{"compound": "platinum disulphide (PtS2)", "system": "two-dimensional structure, using the PtSe2 cell parameters", "method": "DFT-HSE06", "VBM depth below vacuum [eV]": 6.84}
{"compound": "Hf3 O8 Zr1", "space_group": "Amm2", "method": "DFT-PBEsol", "distance from zirconium to the furthest atom in its first coordination sphere [Å]": 2.074}
{"compound": "CdZnTe2", "space_group": "P3m1", "system": "-0.8% biaxial strain in the (0001) plane", "method": "bond-order (force field)", "lowest zone-center optical phonon frequency (negative if imaginary) [cm^-1]": 61.88}
{"compound": "Ge1 Hf4 O16 Si1 Sn2", "space_group": "Pmmm", "system": "+0.5% strain applied along the [010] axis", "method": "PET-OMat-S (machine-learned potential)", "volume [Å3/atom]": 11.7}
{"compound": "Au3Ag5", "space_group": "Pm", "method": "DFT-PBEsol", "electronic density of states near the Fermi level (within about 0.2 eV) [states/eV per atom]": 0.279}
{"compound": "C2 Mo1 Ti1", "space_group": "R-3m", "method": "DFT-PBEsol", "volume [Å3/atom]": 10.0}
{"compound": "tungsten(IV) selenide (WSe2)", "system": "two-dimensional structure, using the WS2 cell parameters", "method": "DFT-HSE06", "calculated direct band gap [eV]": 2.800}
{"compound": "indium mononitride (InN)", "system": "-2.25% biaxial strain in (0001), no Poisson relaxation", "method": "PET-OMat-S+D3(BJ) (machine-learned potential)", "remark": "without LO-TO splitting", "top zone-centre optical mode [cm^-1]": 590, "expt.": "InN (F-43m): highest zone-centre phonon 457 cm⁻¹ (film, Raman scattering)"}
{"compound": "O5 Ta1 V1", "space_group": "P2_1/m", "system": "at 6 GPa", "method": "DFT-PBEsol", "remark": "doubtful: the result may have an error that comes from the set-up or the analysis", "CBM effective mass [m0]": 4.71}
{"compound": "Na1 Nd1 O2", "space_group": "I4_1/amd", "method": "DFT-PBE", "maximum local spin moment [μB]": 2.880}
{"compound": "La4 O3 Sb2", "space_group": "P-6m2", "method": "DFT-PBE", "ρ [g/cm3]": 6.188, "average distance from each atom to its closest neighbor [Å]": 2.626, "cell length a [Å]": 7.649, "lattice parameter c [Å]": 4.487, "average Sb-site bond length (6 nearest neighbors) [Å]": 3.148}
{"compound": "O5 Ti1 W1", "space_group": "Cc", "method": "DFT-PBE", "minimum distance from W to its nearest neighbors [Å]": 1.780, "distance from tungsten to the furthest atom in its first coordination sphere [Å]": 2.166}
{"compound": "Cd3 P1 Sb1", "space_group": "P3m1", "system": "at 2 GPa", "method": "r2SCAN+rVV10", "electronic density of states near the Fermi level (within about 0.2 eV) [states/eV per atom]": 0.231}
{"compound": "β-tellurium(VI) oxide", "system": "under biaxial strain of -4.5% in the (0001) plane", "method": "GW (G0W0@PBE)", "calculated bandgap [eV]": 2.79, "expt.": "unstrained TeO3 (R-3c): optical gap 3.1 eV (at an unstated temperature, by diffuse reflectance)"}
{"compound": "Sc3PO7", "space_group": "R3m", "method": "DFT-HSE06", "calculated direct band gap [eV]": 6.944}
{"compound": "Pb5 S2 Se3", "space_group": "R-3m", "system": "+1.5% strain applied along the [11-20] axis", "method": "DFT (LDA)", "volume [Å3/atom]": 26.1}
{"compound": "SnSi7", "space_group": "P-4m2", "method": "DFT-PBE", "Hill shear modulus [GPa]": 53.98, "aggregate Young's modulus Y (VRH) [GPa]": 132.0, "elastic stiffness coefficient c11 [GPa]": 159.9, "elastic stiffness coefficient c12 [GPa]": 26.52, "elastic stiffness coefficient c13 [GPa]": 51.57}
{"compound": "Al8 Cu3 Ru1", "space_group": "C222", "system": "+2% biaxial strain in (010), no Poisson relaxation", "method": "PET-MAD-S 1.6 (machine-learned potential)", "strain-induced change in total energy [meV per atom]": 8.672, "average of the two in-plane principal stresses (tension taken as positive) [GPa]": 4.493}
{"compound": "Ba1 O6 Sr1 V2", "space_group": "P-6m2", "method": "CHGNet 0.3.0 (machine-learned potential)", "volume [Å3/atom]": 14.1}
{"compound": "O4 P1 Ta1", "space_group": "Cmcm", "method": "DFT-PBE", "Hill shear modulus [GPa]": 83.70, "aggregate Young's modulus Y (VRH) [GPa]": 208.5}
{"compound": "Ba2Ta2O7", "space_group": "Fd-3m", "method": "MACE-MPA-0+D3(BJ) (machine-learned potential)", "longitudinal wave speed c_L in a polycrystal [km/s]": 5.755, "polycrystalline transverse sound velocity [km/s]": 3.213, "θ_D^el [K]": 430.4}
{"compound": "Si2 Ti1 Zr1", "space_group": "Cmmm", "system": "using the NbTiSi2 cell parameters", "method": "BLYP", "electronic density of states near the Fermi level (within about 0.2 eV) [states/eV per atom]": 0.625}
{"compound": "Se4 Sn1 Ti1", "system": "two-dimensional structure, using the HfSnSe4 cell parameters", "method": "WC", "remark": "doubtful", "electronic density of states near the Fermi level (within about 0.2 eV) [states/eV per atom]": 0.299}
{"compound": "Cr1 N3 Sr3", "space_group": "P6_3/m", "system": "+3% strain along [0001], no Poisson relaxation", "method": "SevenNet-l3i5 (machine-learned potential)", "remark": "doubtful: it relaxed to a cell whose proportions differ from the given one's by over 8%", "strain-induced change in total energy [meV per atom]": 5.620, "uniaxial normal stress (compression negative) [GPa]": 2.646}